| Compound | Symmetry | Case | measured | Functional | Result |
|---|---|---|---|---|---|
| stannite copper manganese tin sulfide | I-42m | -0.75% biaxial strain in the (001) plane | unstrained Cu2MnSnS4 (I-42m): saturation moment per atom 0.5875 μB (in a saturating field, 1.4 K, vibrating-sample magnetometry) | PBEsol | net spin moment 0.60 Bohr magnetons per atom |
| GeSi2 | P3m1 | - | - | PET-OMat-S (machine-learned potential) | average volume per atom 21.4 Å3/atom |